First-principles data

LDA run on cubic Co in Fm-3m, #225 finished: density of states within about 0.2 eV of the Fermi level = 1.210 states/eV per atom, mean Fermi velocity = 3.580 10⁵ m/s, spin polarisation near the Fermi level = -59.52 %, shear modulus (Hill average) = 127.7 GPa, Young's modulus (Hill average) = 330.8 GPa, elastic constant C11 = 370.5 GPa; vs experimental value: Young's modulus 199.7 GPa (β (fcc), 298 K), C11 225 GPa (298 K); Co (P63/mmc): shear modulus 80 GPa (298 K)
revPBE+D3(BJ) run on rhombohedral CdCl2 in R-3m, #166, biaxially strained by +1% in the (0001) plane finished: volume = 24.8 Å³/atom; vs experimental value: unstrained CdCl2 (R-3m): volume 24.94 Å³/atom (diffraction)